zinc-blende CdS (F-43m, cubic), +1% strain applied along the [110] axis by DFT (LDA) → calculated smallest valence-to-conduction band gap at the same k-point 0.775 eV; vs expt.: unstrained CdS (zincblende, F-43m): band gap 2.53 eV (300 K, direct)
Mg3AlB8 (P6/mmm) by r²SCAN+rVV10 → volume per atom 9.2 Å³ per atom
Y2CoNiIn4 (Amm2) by HISS → volume per atom 20.3 Å³ per atom
AgKF2 (P63/mmc, hexagonal) by vdW-DF-cx → volume per atom 16.7 Å³ per atom
KCs3H4 (Cmmm, orthorhombic) by DFT (PBEsol) → K0 11 GPa
PdPt3Y2Si2 (P3m1, trigonal) by PET-OMAD-S (machine-learned potential) → G_VRH 52.61 GPa, Hill Young's modulus EH 140.0 GPa, second-order elastic constant C11 233.0 GPa, second-order elastic constant C12 142.6 GPa, second-order elastic constant C13 89.09 GPa, second-order elastic constant C33 168.8 GPa
HfTiO4 (I41/amd) by DFT (r2SCAN) → heat of formation -3.53 eV atom⁻¹; vs expt.: HfTiO4 (orthorhombic alpha-PbO2 type, disordered, Pbcn): formation enthalpy -2034 kJ/mol (powder, 298 K, oxide-melt solution calorimetry with tabulated oxide enthalpies)
GaAl2In3P6 (C2/m, monoclinic) by hybrid DFT (HSE06) → mean density of states in a window of roughly ±0.4 eV centred on EF 0.368 states/eV per atom